At the r2SCAN level, Cd₄S₂SeTe in P4mm shows a density ρ of 6.415 g/cm³, an average nearest-neighbour interatomic distance of 2.687 Å, a lattice parameter a of 4.003 Å, a c-axis lattice parameter of 11.64 Å and an average nearest-neighbor distance at the 6-coordinate Cd site of 2.864 Å.
At the r2SCAN level, Ta₂Nb₂Fe in I4/mmm shows a density ρ of 12.13 g/cm³, an average nearest-neighbour interatomic distance of 2.741 Å and a mean bond length at the Fe site for 8-fold coordination of 2.711 Å.
According to PBEsol, SrPtSn₂Si in I4mm has a density ρ of 7.934 g/cm³, an average nearest-neighbour interatomic distance of 2.681 Å, a lattice parameter a of 4.640 Å, a c-axis lattice parameter of 10.66 Å and an average nearest-neighbor distance at the 17-coordinate Sr site of 3.535 Å.
In experiments on MgPo (NiAs type, P63/mmc), the density is 6.7 g/cm³ (calculated from lattice parameters). According to r2SCAN, MgPo in F-43m has a density ρ of 5.253 g/cm³, an average nearest-neighbour interatomic distance of 2.882 Å, a lattice parameter a of 6.657 Å and an average nearest-neighbor distance at the 4-coordinate Mg site of 2.882 Å.
At the r2SCAN level, AlCo₃Ge₂ in P6/mmm shows a density ρ of 7.162 g/cm³, an average nearest-neighbour interatomic distance of 2.394 Å, a lattice parameter a of 4.965 Å, a c-axis lattice parameter of 3.791 Å and an average nearest-neighbor distance at the 6-coordinate Al site of 2.482 Å.
According to r2SCAN, B₂AsP in P3m1 (superlattice with 2/2 periodicity) has a density ρ of 4.182 g/cm³, an average nearest-neighbour interatomic distance of 1.999 Å, a lattice parameter a of 3.279 Å, a c-axis lattice parameter of 10.88 Å, a mean bond length at the P site for 4-fold coordination of 1.995 Å and a mean bond length at the As site for 4-fold coordination of 2.043 Å.
At the r2SCAN level, Ba2CaSrNb2O9 in P-3m1 shows a density ρ of 5.301 g/cm³, an average nearest-neighbour interatomic distance of 2.154 Å, a lattice parameter a of 5.853 Å, a c-axis lattice parameter of 7.730 Å, a mean bond length at the Ba site for 9-fold coordination of 2.884 Å and a mean bond length at the Ca site for 9-fold coordination of 2.864 Å.
According to HSE06, Sr₂BN₂H in R-3m has a density ρ of 3.182 g/cm³, an average nearest-neighbour interatomic distance of 1.985 Å, a lattice parameter a of 4.034 Å, a c-axis lattice parameter of 23.89 Å and an average nearest-neighbor distance at the 3-coordinate Sr site of 2.485 Å.
At the PBEsol level, half-Heusler ScPdSb in F-43m shows a density ρ of 7.285 g/cm³, an average nearest-neighbour interatomic distance of 2.724 Å, a lattice parameter a of 6.292 Å and an average nearest-neighbor distance at the 4-coordinate Sc site of 2.724 Å.
According to r2SCAN, TaAu in P4/mmm has a density ρ of 18.13 g/cm³, an average nearest-neighbour interatomic distance of 2.885 Å, a lattice parameter a of 2.885 Å, a c-axis lattice parameter of 4.158 Å and an average nearest-neighbor distance at the 12-coordinate Au site of 2.903 Å.
At the HSE06 level, Ga2SnS in I-42d shows a density ρ of 4.787 g/cm³, an average nearest-neighbour interatomic distance of 2.506 Å, a lattice parameter a of 5.839 Å, a c-axis lattice parameter of 11.81 Å and a mean bond length at the S site for 4-fold coordination of 2.471 Å.
In experiments on BeTe (F-43m), the density is 5.09 g/cm³ (zincblende, calculated density) and a = 5.627 Å (zincblende). According to r2SCAN, BeTe in F-43m has a density ρ of 5.012 g/cm³, an average nearest-neighbour interatomic distance of 2.450 Å, a lattice parameter a of 5.657 Å and an average nearest-neighbor distance at the 4-coordinate Te site of 2.450 Å.
At the r2SCAN level, Ca2AlGaTa2O10 in C2 shows a density ρ of 5.677 g/cm³, an average nearest-neighbour interatomic distance of 1.901 Å, a lattice parameter a of 6.739 Å, a b of 9.000 Å, a c-axis lattice parameter of 7.395 Å and a conventional unit cell angle β of 114.3 °.
At the r2SCAN level, LaLiOSe in P4/nmm shows a density ρ of 5.258 g/cm³, an average nearest-neighbour interatomic distance of 2.469 Å, a lattice parameter a of 4.092 Å, a c-axis lattice parameter of 9.086 Å and an average nearest-neighbor distance at the 8-coordinate Li site of 2.726 Å.
At the r2SCAN level, LiGeP in P3m1 shows a density ρ of 3.226 g/cm³, an average nearest-neighbour interatomic distance of 2.489 Å, a lattice parameter a of 3.563 Å, a c-axis lattice parameter of 5.174 Å and an average nearest-neighbor distance at the 6-coordinate Li site of 2.863 Å.
According to r2SCAN, Mg5NbO6 in C2/m (remark: doubtful: a missing or small moment may come from starting with too little spin, or none) has a density ρ of 4.387 g/cm³, an average nearest-neighbour interatomic distance of 2.076 Å, a lattice parameter a of 5.260 Å, a b of 9.080 Å, a c-axis lattice parameter of 5.233 Å and a conventional unit cell angle β of 109.9 °.
At the r2SCAN level, ordered AlW₀.₅Mo₀.₅ in Fm-3m shows a density ρ of 9.211 g/cm³, an average nearest-neighbour interatomic distance of 2.693 Å, a lattice parameter a of 6.220 Å and an average nearest-neighbor distance at the 8-coordinate Al site of 2.693 Å.
When Ca3Nb2O8 (phase not stated) is measured, the density is 4.23 g/cm³. According to r2SCAN, Ca₃Nb₂O₈ in C2/m has a density ρ of 3.701 g/cm³, an average nearest-neighbour interatomic distance of 1.968 Å, a lattice parameter a of 10.69 Å, a b of 6.763 Å, a c-axis lattice parameter of 5.805 Å and a conventional unit cell angle β of 111.8 °.
At the PBEsol level, Ca₆Mg₃AgAu₂ in Cmmm shows a density ρ of 4.253 g/cm³, an average nearest-neighbour interatomic distance of 3.163 Å, a lattice parameter a of 5.146 Å, a b of 15.45 Å, a c-axis lattice parameter of 8.008 Å and a mean bond length at the Au site for 8-fold coordination of 3.090 Å.
According to r2SCAN, Zr₂Cu₃Si in R-3m has a density ρ of 7.409 g/cm³, an average nearest-neighbour interatomic distance of 2.649 Å, a lattice parameter a of 5.040 Å, a c-axis lattice parameter of 12.26 Å and an average nearest-neighbor distance at the 12-coordinate Cu site of 2.732 Å.
According to r2SCAN, VRh₃ in Pm-3m (+1.2% uniaxial deformation along [001]) has a density ρ of 11.06 g/cm³, an average nearest-neighbour interatomic distance of 2.659 Å, a minimum first-shell distance around V of 2.659 Å, a distance from V to its farthest first-shell neighbor of 2.680 Å and a mean ε_trans of -0.358 %.
According to r2SCAN, In₄AuSb₅ in Imm2 has a density ρ of 6.187 g/cm³, an average nearest-neighbour interatomic distance of 2.771 Å, a lattice parameter a of 4.618 Å, a b of 23.05 Å, a c-axis lattice parameter of 6.379 Å and an average nearest-neighbor distance at the 4-coordinate Au site of 2.674 Å.
According to r2SCAN, TaTiPd2 in P4mm has a density ρ of 11.48 g/cm³, an average nearest-neighbour interatomic distance of 2.655 Å, a lattice parameter a of 3.218 Å, a c-axis lattice parameter of 6.168 Å and an average nearest-neighbor distance at the 14-coordinate Ti site of 2.932 Å.
At the r2SCAN level, Ba₃CaAg₄Sn₄ in C2 shows a density ρ of 6.518 g/cm³, an average nearest-neighbour interatomic distance of 3.040 Å, a lattice parameter a of 9.486 Å, a b of 8.575 Å, a c-axis lattice parameter of 9.476 Å and a conventional unit cell angle β of 116.1 °.
At the r2SCAN level, pyrite PtN₂ (biaxially strained by +0.8% in the (001) plane) shows a density ρ of 13.05 g/cm³, an average nearest-neighbour interatomic distance of 1.639 Å, a minimum first-shell distance around N of 1.418 Å, a distance from N to its farthest first-shell neighbor of 1.418 Å and an ε⊥ (normal to the (001) plane) of -0.198 %.
When HgY (Pm-3m) is measured, a = 3.68 Å (diffraction). At the PBEsol level, HgY in Pm-3m shows a density ρ of 9.750 g/cm³, an average nearest-neighbour interatomic distance of 3.176 Å, a lattice parameter a of 3.667 Å and an average nearest-neighbor distance at the 8-coordinate Hg site of 3.176 Å.
According to r2SCAN, Ti₂Ru₃ in I4/mmm has a density ρ of 9.240 g/cm³, an average nearest-neighbour interatomic distance of 2.599 Å, a lattice parameter a of 3.046 Å, a c-axis lattice parameter of 15.46 Å and an average nearest-neighbor distance at the 8-coordinate Ti site of 2.620 Å.
According to r²SCAN+D3(BJ), Ti4Ta4SeS3 in I4mm has a density ρ of 8.892 g/cm³, an average nearest-neighbour interatomic distance of 2.533 Å, a lattice parameter a of 4.668 Å, a c-axis lattice parameter of 18.69 Å, a mean bond length at the Se site for 5-fold coordination of 2.605 Å and a mean bond length at the S site for 5-fold coordination of 2.495 Å.
At the r2SCAN level, Ti₄GaO₂S in P-6m2 shows a density ρ of 5.445 g/cm³, an average nearest-neighbour interatomic distance of 2.265 Å, a lattice parameter a of 2.985 Å, a c-axis lattice parameter of 12.85 Å and an average nearest-neighbor distance at the 6-coordinate O site of 2.167 Å.
According to r2SCAN, ordered Ba₀.₈Ca₀.₂O in I4/m has a density ρ of 5.625 g/cm³, an average nearest-neighbour interatomic distance of 2.567 Å, a lattice parameter a of 8.535 Å, a c-axis lattice parameter of 5.425 Å and a mean bond length at the Ba site for 6-fold coordination of 2.750 Å.
According to r2SCAN, BaHfSb₂O₈ in C2/m has a density ρ of 5.560 g/cm³, an average nearest-neighbour interatomic distance of 1.956 Å, a b of 5.943 Å, a c-axis lattice parameter of 7.986 Å, a conventional unit cell angle β of 93.42 ° and an average nearest-neighbor distance at the 4-coordinate Sb site of 1.875 Å.
According to r2SCAN, Ba₂Pt₂Zn in Immm has a density ρ of 9.318 g/cm³, an average nearest-neighbour interatomic distance of 2.912 Å, a lattice parameter a of 4.519 Å, a b of 5.870 Å, a c-axis lattice parameter of 9.813 Å and an average nearest-neighbor distance at the 2-coordinate Pt site of 2.650 Å.